DFT (PBE) predicts that the (11-20) surface of ZrTiGe2 in P-6m2 (4.0 Å film) has a computed band-gap energy of 0.00 eV. HSE06@PBE predicts that NbTaLi2O6 in R3 has a computed band-gap energy of 5.44 eV. hybrid DFT (HSE06) gives a sheet of LaYGeI2 in R3m (1 layer) a computed band-gap energy of 0.67 eV. Experimentally, bulk ZnS (phase not stated) has a band gap of 3.54 eV (300 K, direct). PBE+D3(BJ) gives a ZnS(001) slab in P42/mnm (3.8 Å film) a computed band-gap energy of 3.27 eV. HSEsol gives ZrHfMg2O6 in R3 a computed band-gap energy of 6.36 eV. In experiments on bulk KI (rocksalt, Fm-3m), the band gap is 6.3 eV (80 K, direct, Γ15(3/2)-Γ1 interband threshold, optical absorption). HSE06@PBE predicts that a rock salt KI(001) slab (18.0 Å film) has a computed band-gap energy of 4.79 eV. PBE+SOC gives NiRu in R-3m a computed band-gap energy of 0.00 eV. Experimentally, C (P63/mmc) has a band gap of 0.0 eV (graphite, 0 K). DFT (r2SCAN) predicts that graphite (C) in P63/mmc has a computed band-gap energy of 0.00 eV. DFT (PBEsol) predicts that the (11-20) surface of CdHgS2 in P3m1 (8.3 Å film) has a computed band-gap energy of 1.37 eV. DFT (PBE) gives Ag3O4 in P21/c a computed band-gap energy of 0.00 eV. When bulk HfS2 (P-3m1) is measured, the band gap is 2.06 eV (20 K, transmittance and thermoreflectance). hybrid DFT (HSE06) predicts that a two-dimensional structure of 1T-HfS2 in P-3m1 (1 layer) has a computed band-gap energy of 2.02 eV. In the lab, bulk AgGaO2 (β, cristobalite type) shows a band gap of 2.18 eV. DFT (PBEsol) gives the (11-20) surface of AgGaO2 in P3m1 (6.3 Å film) a computed band-gap energy of 0.83 eV. As measured, Si (P63/mmc) has a band gap of 1.2 eV (4-layer polytype, optical transmission). DFT (LDA) predicts that hexagonal diamond Si has a computed band-gap energy of 0.28 eV. Measurements on bulk BP (adamantine, F-43m) find a band gap of 2.0 eV (300 K). PBE+D3(BJ) gives a zinc blende BP(110) slab (6.4 Å film) a computed band-gap energy of 0.67 eV. GW (G0W0 from PBEsol) gives Al2GaYO6 in R3 a computed band-gap energy of 6.45 eV. Experimentally, Bi2O3 (P21/c) has an optical gap of 2.79 eV (at an unstated temperature, by diffuse reflectance, on a powder of microrods). HSE06@PBE gives the (010) surface of α-Bi2O3 in P21/c (4.0 Å film) a computed band-gap energy of 4.28 eV. In experiments on GeO2 (P42/mnm), the band gap is 4.6 eV (rutile). DFT (PBE) predicts that rutile GeO2 in P42/mnm has a computed band-gap energy of 1.82 eV. SCAN predicts that the (100) surface of Ga2AlAsSb2 in Imm2 (8.6 Å film) has a computed band-gap energy of 0.59 eV. TPSS gives ZrHfN2 in P4/mmm a computed band-gap energy of 0.00 eV. r²SCAN+rVV10 predicts that a Pt3Se4Te2(010) slab in C2/m (5.8 Å film) has a computed band-gap energy of 0.00 eV. hybrid DFT (HSE06) gives a Cu2AgCl3(100) slab in I-4m2 (7.5 Å film) a computed band-gap energy of 2.30 eV. hybrid DFT (HSE06) predicts that the (110) surface of TiSnS4 in Imma (10.0 Å film) has a computed band-gap energy of 1.69 eV. In the lab, bulk GeTe (R3m) shows an optical gap of 0.8 eV (crystalline, approximate absorption edge, probably Burstein-shifted above the true gap). HSE06@PBE gives an α-GeTe(11-20) slab (6.2 Å film) a computed band-gap energy of 0.79 eV. In the lab, bulk Nb2N (hexagonal, P63/mmc) shows a band gap of 0 eV (a metal, no gap). revPBE predicts that the (10-10) surface of β-Nb2N in P-31m (13.7 Å film) has a computed band-gap energy of 0.00 eV. PBE0@PBE gives a slab model of the (001) surface of SnO2 (about 8 Å thick, with Hf for the outermost Sn) a computed band-gap energy of 4.09 eV. DFT (PBE) gives HgCdSSe in P3m1 a computed band-gap energy of 0.00 eV. PBE0@PBE predicts that Hf5GeN8 in R-3m has a computed band-gap energy of 2.37 eV. PBE0@PBE predicts that an AlBAs2(11-20) slab in R3m (3.7 Å film) has a computed band-gap energy of 2.90 eV. DFT (PBEsol) gives the (110) surface of Ru2HgSi in P4/mmm (8.3 Å film) a computed band-gap energy of 0.00 eV. When InP (P63mc) is measured, the band gap is 1.42 eV (nanostructure, 300 K, photoluminescence). HSE03 gives a wurtzite InP(10-10) slab in P63mc (14.5 Å film) a computed band-gap energy of 1.40 eV. When In0.5Ga0.5N (alloy, wurtzite, P63mc) is measured, the band gap is 1.75 eV (film, 295 K, optical absorption). PBEsol+D3(BJ) predicts that InGaN2 in Pmc21 has a computed band-gap energy of 0.37 eV. r²SCAN+D4 gives AlGa2In2P5 in Cm a computed band-gap energy of 1.84 eV.